Simulation summary

We ran GGA-PBEsol on tetragonal Ba4Zr3O10 (space group I4/mmm, #139) (pressure: 12 GPa) and found that its volume is 14.4 Å³/atom.
As measured, ScAuSn (F-43m) has a volume of 22.04 Å³/atom (diffraction). When half-Heusler ScAuSn (space group F-43m, #216) is calculated with OFR2, the volume is 22.1 Å³/atom.